Computed values

PBE0@PBE run on GaAlIn2N4 (Pmm2, #25) finished: computed direct band gap = 2.333 eV
SevenNet-l3i5 (machine-learned potential) run on B3P2N (Cmc21, #36) (remark: doubtful: it relaxed to a cell whose proportions differ from the given one's by over 8%; without LO-TO splitting) finished: highest phonon wavenumber at q = 0 (without LO–TO splitting) = 919 cm⁻¹
PBE+D3(BJ) run on InS (P-6m2, #187), under 1.5 GPa finished: density = 4.904 g/cm^3, average nearest-neighbor distance ⟨dNN⟩ = 2.514 Å, closest interatomic contact involving indium = 2.513 Å [experimental value: InS (orthorhombic, Pnnm) at ambient pressure: density = 5.2 g/cm³ (298 K)]
PBE run on hcp Sn (P63/mmc, #194) finished: wavenumber of the lowest-lying optical phonon at the Brillouin zone centre (negative if imaginary) = 20.29 cm⁻¹
MACE-MPA-0 (machine-learned potential) run on Hf2ZrTiN4 (P2/m), -1% biaxial strain in the (100) plane finished: ΔE vs. the undeformed cell = 3.245 meV/atom, average in-plane stress (σxx + σyy)/2 (tensile > 0) = -4.602 GPa
LDA run on HfMn6Sn6 (P6/mmm) (remark: doubtful: the average over energy may be far from the value at the Fermi level itself, and can even change the other way) finished: density of states within about 0.4 eV of the Fermi energy = 0.566 states/eV per atom, spin polarization near EF = -1.75 %
PBEsol run on HfTi2MoO8 (Imm2, #44) finished: volume per atom = 11.1 Å³ per atom
TPSS run on Sn2SSe (Pmn21, #31) (remark: doubtful: it includes the strain energy of another functional's geometry) finished: enthalpy of formation = -0.51 eV atom⁻¹
HSE06@PBE run on γ-Y2Si2O7, biaxially strained by -0.75% in the (001) plane finished: computed bandgap energy = 6.84 eV
PBEsol run on chalcopyrite AgGaS2 finished: volume per atom = 21.0 Å³ per atom [experimental value: volume = 21.30 Å³/atom (diffraction)]
PBE run on CaFe2O4 (Cmcm) finished: computed bandgap energy = 0.00 eV [experimental value: CaFe2O4 (orthorhombic, Pnma): band gap = 1.9 eV]
PBE+D3(BJ) run on W3MoTeSe7 (Pm, #6), biaxially strained by +3% in the (001) plane finished: distance from Se to its farthest first-shell neighbor = 2.731 Å, strain perpendicular to the (001) plane = -3.620 %
WC run on CoFe (Cmmm, #65), under 8 GPa finished: density of states within about 0.2 eV of the Fermi energy = 0.959 states/eV per atom, mean Fermi velocity ⟨vF⟩ = 3.546 10⁵ m/s, spin polarization near EF = -52.80 %, largest atomic spin magnetic moment = 2.446 μB [experimental value: CoFe (CuZn type, Pm-3m) at ambient pressure: ordered moment = 3 μB (for Fe, ordered state)]
LDA run on Pb2TiNbO6 (P4/mmm) finished: total magnetic moment per atom = 0.00 μB per atom
GW (G0W0@PBE) run on GeSiO4 (I-4m2, #119), at the lattice parameters of SnSiO4 finished: computed direct band gap = 4.115 eV
r2SCAN run on Ti4CP (I-4m2, #119) finished: density of states within about 0.2 eV of the Fermi energy = 0.736 states/eV per atom
PBEsol run on Mg5ZnO6 (Cmmm), at 7.5 GPa finished: static dielectric constant ε0 = 10.2
Stillinger-Weber (force field) run on Cd5S2SeTe2 (R3m, #160), uniaxial ε_[0001] = -2.25%, ε⊥ = 0 (remark: without LO-TO splitting) finished: highest phonon wavenumber at q = 0 (without LO–TO splitting) = 356 cm⁻¹
MACE-MPA-0 (machine-learned potential) run on Ti4Ga3Al (Pmmm, #47) (remark: without LO-TO splitting) finished: highest phonon wavenumber at q = 0 (without LO–TO splitting) = 303 cm⁻¹
PBEsol run on Nb2SSe3, two-dimensional structure, at the lattice parameters of Mo2SSe3 finished: computed bandgap energy = 0.00 eV
PBEsol run on GeSiC2 (P3m1), on the lattice of SnSiC2 finished: static dielectric constant ε0 = 12.2
PET-OMat-S (machine-learned potential) run on Li2Pt7Pd7 (C2, #5) finished: volume per atom = 15.0 Å³ per atom
PBE run on PbSi5N8 (R-3m), on the lattice of GeSi5N8 finished: average nearest-neighbor distance ⟨dNN⟩ = 1.806 Å, average nearest-neighbor distance at the 6-coordinate Pb site = 2.088 Å
PBE run on NiAs-type NiSb, initial structure: P63/mmc finished: volume per atom = 17.5 Å³ per atom [experimental value: volume = 17.22 Å³/atom (diffraction)]